First-principles data

Experimentally, Ca2ZnN2 (I4/mmm) has a formation enthalpy of -378.9 kJ/mol (powder, high-temperature oxide melt drop solution calorimetry). Calculations on Ca2ZnN2 [I4/mmm] with r2SCAN+rVV10 yield an enthalpy of formation of -0.91 eV/atom.

With PBE, we obtain for Nd3Tl4 [R-3, #148] a crystal density of 10.02 g/cm3, an energy above the lowest-energy combination of other phases of 3 meV atom⁻¹ and a total DOS at the Fermi energy of 0.72 per eV per atom.